DFT results

PET-OMat-S (machine-learned potential) predicts that B2 IrAl (Pm-3m) (-1% biaxial strain in the (001) plane) (remark: without LO-TO splitting) has a highest zone-center phonon of 286 cm⁻¹.

PET-OMAD-S (machine-learned potential) predicts that Ti2RuCu (P4mm) (remark: without LO-TO splitting) has a highest zone-center phonon of 298 cm⁻¹.

PET-OMAD-S (machine-learned potential) gives CdZnSe2 (P3m1) (remark: without LO-TO splitting) a highest zone-center phonon of 208 cm⁻¹.

AM05 predicts that Na2MoO4 (disodium molybdate) (Fd-3m) (remark: without LO-TO splitting) has a highest zone-center phonon of 892 cm⁻¹. Experiment gives it a highest zone-centre phonon of 888 cm⁻¹ (cubic spinel, powder, 300 K, Raman spectroscopy).

PET-OMAD-S (machine-learned potential) gives In2AlSb2As (I-4m2) (remark: without LO-TO splitting) a highest zone-center phonon of 315 cm⁻¹.

PBEsol gives 2H-CuAlO2 (P63/mmc) (remark: without LO-TO splitting) a highest zone-center phonon of 834 cm⁻¹. Experimentally, CuAlO2 (rhombohedral delafossite, R-3m) has a highest zone-centre phonon of 767.2 cm⁻¹ (Raman spectroscopy).

PBEsol gives Ir2CuAl (P4/mmm) (remark: without LO-TO splitting) a highest zone-center phonon of 323 cm⁻¹.

PET-OMAD-S (machine-learned potential) predicts that TaVN2 (P-6m2) (remark: without LO-TO splitting) has a highest zone-center phonon of 638 cm⁻¹.